Computed values

r2SCAN gives ordered Hf0.25Ti0.75N [No. 65] a lattice constant a of 6.100 Å, a lattice constant b of 8.631 Å, a lattice constant c of 3.060 Å, a density of 7.795 g/cm³, a mean distance to the nearest neighbour of 2.143 Å and a shortest distance from Ti to its first shell of neighbours of 2.127 Å. PBE gives Mg3CdZn2O6 [No. 8] (+1% equibiaxial strain in (001)) a lattice constant a of 12.28 Å, a lattice constant b of 3.379 Å, a lattice constant c of 7.827 Å, a density of 4.351 g/cm³, a mean distance to the nearest neighbour of 2.014 Å and a shortest distance from O to its first shell of neighbours of 1.965 Å. PBE predicts that CuMnSb [I-4m2] has a lattice constant a of 4.321 Å, a lattice constant c of 6.056 Å, a density of 7.058 g/cm³, a mean distance to the nearest neighbour of 2.638 Å, a shortest distance from Sb to its first shell of neighbours of 2.638 Å and a longest distance from Sb to its first shell of neighbours of 2.638 Å. PBE gives GdY2O4Cl [No. 123] (P = 3 GPa) a lattice constant a of 3.893 Å, a lattice constant c of 8.780 Å, a density of 5.422 g/cm³, a mean distance to the nearest neighbour of 2.343 Å and a mean distance from the Gd site to its 8 nearest neighbours of 2.405 Å. Experiment gives MnAs (phase not stated) a density of 6.18 g/cm³ (hexagonal). PBEsol predicts that MnAs [No. 62] has a lattice constant a of 5.420 Å, a lattice constant b of 3.372 Å, a lattice constant c of 5.968 Å, a density of 7.907 g/cm³, a mean distance to the nearest neighbour of 2.334 Å and a shortest distance from As to its first shell of neighbours of 2.334 Å. r2SCAN predicts that HfWO5 [No. 31] (+2% equibiaxial strain in (100)) has a lattice constant a of 3.788 Å, a lattice constant b of 4.004 Å, a lattice constant c of 13.47 Å, a density of 7.189 g/cm³, a mean distance to the nearest neighbour of 1.899 Å and a shortest distance from Hf to its first shell of neighbours of 1.999 Å. PBEsol gives ordered GeS0.5Se0.25Te0.25 [No. 8] (+1.5% uniaxial strain parallel to [001]) a lattice constant a of 13.38 Å, a lattice constant b of 3.908 Å, a lattice constant c of 6.812 Å, a density of 5.298 g/cm³, a mean distance to the nearest neighbour of 2.579 Å and a shortest distance from Ge to its first shell of neighbours of 2.461 Å. In experiments on Mg2SiO4 (Pnma), a = 10.203, b = 5.982, c = 4.752 Å (295 K, diffraction, on the paper's own axes) and the density is 3.22 g/cm³ (olivine). PBEsol gives α-Mg2SiO4 a lattice constant a of 10.19 Å, a lattice constant b of 5.980 Å, a lattice constant c of 4.763 Å, a density of 3.219 g/cm³, a mean distance to the nearest neighbour of 1.763 Å and a shortest distance from Mg to its first shell of neighbours of 2.044 Å. r2SCAN predicts that LuInTa2O8 [No. 3] (-1.5% equibiaxial strain in (001)) has a lattice constant a of 4.856 Å, a lattice constant b of 5.679 Å, a lattice constant c of 5.251 Å, a density of 8.948 g/cm³, a mean distance to the nearest neighbour of 1.958 Å and a shortest distance from O to its first shell of neighbours of 1.876 Å. LDA predicts that AlNbCo6 [No. 123] has a lattice constant a of 3.542 Å, a lattice constant c of 6.894 Å, a density of 9.089 g/cm³ and a mean distance to the nearest neighbour of 2.447 Å. PBE predicts that IrRh [P4/mmm] (-0.75% biaxial strain in the (001) plane) has a lattice constant a of 2.698 Å, a lattice constant c of 3.880 Å, a density of 17.34 g/cm³, a mean distance to the nearest neighbour of 2.698 Å, a shortest distance from Ir to its first shell of neighbours of 2.698 Å and a longest distance from Ir to its first shell of neighbours of 2.721 Å. When unstrained PtBi2 (pyrite, Pa-3) is measured, the density is 13.526 g/cm³ (298 K). When unstrained PtBi2 (trigonal layered, noncentrosymmetric P31m) is measured, a = 6.571, c = 6.171 Å (single crystal, single-crystal X-ray diffraction). PBE predicts that PtBi2 [P31m] (-1% biaxial strain in the (0001) plane) has a lattice constant a of 6.610 Å, a lattice constant c of 6.395 Å, a density of 12.62 g/cm³, a mean distance to the nearest neighbour of 2.821 Å, a shortest distance from Pt to its first shell of neighbours of 2.782 Å and a longest distance from Pt to its first shell of neighbours of 2.977 Å. PBE+D3(BJ) gives HfVS4 [No. 187] (+1.6% equibiaxial strain in (0001)) a lattice constant a of 3.394 Å, a lattice constant c of 11.65 Å, a density of 5.107 g/cm³, a mean distance to the nearest neighbour of 2.471 Å, a shortest distance from V to its first shell of neighbours of 2.419 Å and a longest distance from V to its first shell of neighbours of 2.419 Å. Experimentally, WP (Pnma) has a = 5.717, b = 3.238, c = 6.219 Å (diffraction, on the paper's own axes). Experimentally, unstrained WP (MnP type, Pnma) has a density of 12.06 g/cm³ (direct density measurement). PBE predicts that MnP-type WP [Pnma] (-1% uniaxial strain along [100]) has a lattice constant a of 5.697 Å, a lattice constant b of 3.275 Å, a lattice constant c of 6.276 Å, a density of 12.19 g/cm³, a mean distance to the nearest neighbour of 2.467 Å and a shortest distance from W to its first shell of neighbours of 2.467 Å. PBEsol predicts that RuCo [No. 6] has a lattice constant a of 4.439 Å, a lattice constant b of 2.581 Å, a lattice constant c of 8.445 Å, a density of 11.17 g/cm³, a mean distance to the nearest neighbour of 2.516 Å and a β of the conventional cell of 100.4 °. Measurements on Ge (P63/mmc) find a = 3.986, c = 6.577 Å (nanostructure, synchrotron X-ray diffraction). Measurements on unstrained Ge (α, Fd-3m) find a density of 5.32 g/cm³. PBEsol gives hexagonal-diamond Ge (-1.2% equibiaxial strain in (0001)) a lattice constant a of 3.958 Å, a lattice constant c of 6.636 Å, a density of 5.359 g/cm³, a mean distance to the nearest neighbour of 2.438 Å, a shortest distance from Ge to its first shell of neighbours of 2.438 Å and a longest distance from Ge to its first shell of neighbours of 2.468 Å. PBE gives Mg8S4Se3Te [P3m1] a lattice constant a of 4.173 Å, a lattice constant c of 27.30 Å, a density of 2.772 g/cm³, a mean distance to the nearest neighbour of 2.519 Å, a shortest distance from S to its first shell of neighbours of 2.454 Å and a longest distance from S to its first shell of neighbours of 2.519 Å. PBEsol gives CdSiN2 [No. 160] (+0.5% equibiaxial strain in (0001)) a lattice constant a of 3.148 Å, a lattice constant c of 17.08 Å, a density of 5.724 g/cm³, a mean distance to the nearest neighbour of 1.835 Å, a shortest distance from Si to its first shell of neighbours of 1.633 Å and a longest distance from Si to its first shell of neighbours of 1.633 Å. Experiment gives GeO2 (rutile, P42/mnm) a density of 6.286 g/cm³ (293 K, X-ray). PBEsol gives ideal beta-cristobalite GeO2 a lattice constant a of 8.016 Å, a density of 2.699 g/cm³, a mean distance to the nearest neighbour of 1.735 Å, a shortest distance from Ge to its first shell of neighbours of 1.735 Å and a longest distance from Ge to its first shell of neighbours of 1.735 Å. r2SCAN predicts that Zr2CSi [No. 59] has a lattice constant a of 3.325 Å, a lattice constant b of 5.167 Å, a lattice constant c of 7.576 Å, a density of 5.677 g/cm³ and a mean distance to the nearest neighbour of 2.382 Å. PBEsol gives Co4GeSi3 [R3] (+1% biaxial strain in the (0001) plane) a lattice constant a of 6.334 Å, a lattice constant c of 7.674 Å, a density of 7.336 g/cm³, a mean distance to the nearest neighbour of 2.318 Å, a shortest distance from Co to its first shell of neighbours of 2.310 Å and a longest distance from Co to its first shell of neighbours of 2.775 Å. PBE gives CdGeNP [No. 156] (P = 2 GPa) a lattice constant a of 3.683 Å, a lattice constant c of 6.235 Å, a density of 5.214 g/cm³, a mean distance to the nearest neighbour of 2.063 Å and a mean distance from the P site to its 4 nearest neighbours of 2.437 Å. PBE gives Sn4Ge3 [No. 12] a lattice constant a of 13.53 Å, a lattice constant b of 4.354 Å, a lattice constant c of 6.704 Å, a density of 6.440 g/cm³, a mean distance to the nearest neighbour of 2.918 Å and a β of the conventional cell of 115.3 °. Experimentally, unstrained Ga2O3 (α (corundum type), R-3c) has a = 4.979, c = 13.429 Å (297 K, X-ray diffraction) and a density of 6.4762 g/cm³ (297 K, X-ray density). r2SCAN predicts that α-Ga2O3 [No. 167] (+2.4% equibiaxial strain in (0001)) has a lattice constant a of 5.106 Å, a lattice constant c of 13.21 Å, a density of 6.261 g/cm³, a mean distance to the nearest neighbour of 1.951 Å, a shortest distance from Ga to its first shell of neighbours of 1.951 Å and a longest distance from Ga to its first shell of neighbours of 2.095 Å.